Computed values

DFT (r2SCAN) run on Zr3TiN4 in Pm-3m, neutral nitrogen vacancy (V_N) (next to 2 Ti and 4 Zr), 32-atom host supercell, chemical potentials taken from the elemental phases finished: energy of formation = 3.46 eV
rVV10 run on WSeTe in P63mc, nanosheet, 1L (remark: doubtful) finished: valence band maximum below the vacuum level = 4.72 eV
DFT (PBEsol) run on LaSi2TaO8 in I-4m2 finished: a-axis lattice constant = 6.866 Å, unit-cell edge length c = 5.977 Å, ρ = 5.940 g cm⁻³, mean distance to the closest neighbouring atom = 1.743 Å, mean bond length at the Si site for 4-fold coordination = 1.646 Å
DFT (PBE) run on GeSb2Te4, Cd substituting for Sb (site 1 of 2) in a sheet, 1 in 8 finished: largest local magnetic moment (spin contribution) = 0.068 μ_B
PET-OMAD-S (machine-learned potential) run on C54 titanium disilicide, (100) facet, d_slab = 6.0 Å finished: surface energy σ = 2.29 J/m2
PET-OMAD-S (machine-learned potential) run on TlAlPAs in P3m1, (11-20) facet, d_slab = 8.2 Å finished: surface energy σ = 0.45 J/m2
DFT (PBEsol) run on CrMoN2 in Pmm2, neutral Cr-on-Mo antisite, 32-atom cell finished: density of states within about 0.4 eV of the Fermi energy = 0.658 states/eV per atom, net spin magnetic moment per cell = 0.005 μ_B, largest local magnetic moment (spin contribution) = 0.003 μ_B
hybrid DFT (HSE06) run on ZrHf2TiO8 in C222 finished: theoretical E_gap = 4.49 eV
LDA (VWN) run on HfSeTe in P3m1, nanosheet, 1L finished: density of states within about 0.2 eV of the Fermi energy = 0.238 states/eV per atom
DFT (PBEsol) run on Li in Im-3m, neutral Li vacancy, 54-atom cell, from the pure elements finished: energy of formation = 0.56 eV; vs experiment: Li (bcc, Im-3m): vacancy formation energy 0.48 eV
DFT-LDA run on titanium(IV) oxide (TiO2) in Pnma, (010) facet, d_slab = 7.4 Å finished: mean distance to the closest neighbouring atom = 1.798 Å, distance between the top and bottom atomic planes of the slab = 5.984 Å, shortest interatomic contact = 1.792 Å
DFT (PBE) run on Hf3ZrNb4N8 in P-6m2 (remark: doubtful: it includes the strain energy of another functional's geometry) finished: enthalpy of formation = -1.42 eV atom⁻¹
MACE-MPA-0 (machine-learned potential) run on Ti2SiGe in Pmmm, neutral germanium vacancy (V_Ge), 32-atom host supercell, chemical potentials taken from the elemental phases finished: energy of formation = 1.80 eV
DFT (PBE) run on manganese monoantimonide (MnSb) in P63/mmc, (11-20) facet, d_slab = 4.0 Å finished: net magnetic moment μ = 1.49 μB/atom
PBEsol+D3 run on CaCdF4 in Pmmn, (100) facet, d_slab = 7.8 Å finished: valence band maximum below the vacuum level = 6.88 eV
DFT (PBE) run on WGeSi, thin film exposing the (100) face, slab thickness of about 8 Å finished: work function Φ = 4.86 eV
revTPSS run on AlInN2 in P4/mmm, (110) facet, d_slab = 8.8 Å finished: theoretical E_gap = 0.55 eV; vs experiment: Al0.5In0.5N (alloy, wurtzite, P63mc): optical gap 2.56 eV (film, sputtered on sapphire, degenerate n-type 10^20-10^21 cm-3, Burstein-Moss shifted)
DFT (r2SCAN) run on carborundum (SiC) in Pmma finished: density of states within about 0.2 eV of the Fermi energy = 0.124 states/eV per atom
DFT (PBE) run on GeSn5N8 in Pm finished: atomic volume = 16.2 Å3/atom
SCAN run on TaVO5 in Pnma, zirconium dopant on a tantalum site (Zr_Ta), substitution level 1/4 (remark: doubtful) finished: net spin magnetic moment per cell = 1 μ_B
DFT (PBE) run on TiPdAlAs in Pmn21, (100) facet, d_slab = 9.0 Å finished: surface energy σ = 1.25 J/m2
DFT (PBE) run on zinc germanium dinitride (ZnGeN2) in R3m, (11-20) facet, d_slab = 4.8 Å finished: theoretical smallest valence-to-conduction band gap at the same k-point = 0.777 eV; vs experiment: bulk ZnGeN2 (beta-NaFeO2-type orthorhombic, Pna21): band gap 3.4 eV (powder, UV-vis diffuse reflectance)
DFT (PBEsol) run on TiNbO4 in I-4m2, (100) facet, d_slab = 5.9 Å finished: net magnetic moment μ = 0.02 μB/atom
RPBE run on RhCuAl4 in I422, Pt substituting for Rh, 1 in 4 finished: density of states within about 0.4 eV of the Fermi energy = 0.410 states/eV per atom
RPBE run on baddeleyite-type NbNO, (010) facet, d_slab = 10.0 Å finished: EA = 2.21 eV
hybrid DFT (HSE06) run on zirconium titanate (ZrTiO4) in P2/c, (001) facet, d_slab = 12.7 Å finished: valence band maximum below the vacuum level = 7.06 eV
DFT (r2SCAN) run on NiCuZn2 in Pmmm, (110) facet, d_slab = 4.2 Å (remark: doubtful: it includes the strain energy of another functional's geometry) finished: surface energy σ = 1.36 J/m2
PET-OMat-S (machine-learned potential) run on Ta2VC3 in I4/mmm finished: lowest zone-centre optic mode frequency (negative when imaginary) = 130.0 cm⁻¹
DFT (r2SCAN) run on LaIn3 in R-3m finished: density of states within about 0.4 eV of the Fermi energy = 0.450 states/eV per atom
RPBE run on Mo4TeSeS6, nanosheet (remark: doubtful: it includes the strain energy of another functional's geometry) finished: enthalpy of mixing from the two-dimensional end members Mo2SeS3 and Mo2TeS3 of the same structure type = 1.277 meV atom⁻¹
DFT-LDA run on Mg2SSe in R3m, (11-20) facet, d_slab = 8.3 Å finished: EA = 3.73 eV
HSE06@PBE run on CsRbSiBrI5 in Imm2, (010) surface, 11.9 Å film finished: valence band maximum below the vacuum level = 6.12 eV